Calculated properties

InGaN₂ [P3m1, trigonal], (11-20) plane strained biaxially by -3% by PBE0 -> calculated lowest direct bandgap 1.954 eV [measured: In0.5Ga0.5N (alloy, wurtzite, P63mc): band gap 1.75 eV (film, 295 K, optical absorption)]
GaAl₂PAs₂ [I-4m2, tetragonal], at p = 2 GPa by DFT (PBEsol) -> mh* (harmonic average over directions) 0.230 m0
WSnTe₄ [P3m1, trigonal] by rVV10 -> mass per unit volume 7.427 g/cc, nearest-neighbor distance averaged over all atoms 2.899 angstrom, cell length a 3.907 angstrom, c 13.75 angstrom, mean Te-site bond distance (CN = 3) 2.900 angstrom
Sr₂FeTaO₆ [P4/mmm, tetragonal], +1.6% [100] uniaxial strain, lateral dimensions fixed by r2SCAN meta-GGA -> magnetization M 0.5 μB/atom
WMo₇N₈ [P-6m2, hexagonal], (0001) plane strained biaxially by +0.8% by DFT (PBE) -> strain perpendicular to the (0001) plane -0.428 %
MoReS₄ [P-3m1, trigonal] by PBE+D3(BJ) -> near-Fermi-level density of states (DOS, window half-width ≈ 0.4 eV) 0.450 states/eV per atom
WMoS2Se2 [P3m1], +2.4% shear strain between [11-20] and [0001] by GFN1-xTB (tight binding) -> strain-induced change in total energy 0.304 meV/atom, shear component of the stress tensor 0.217 GPa
SnSiP₂ [P3m1, trigonal] by PET-OMat-S (machine-learned potential) -> formation enthalpy 0.0 eV per atom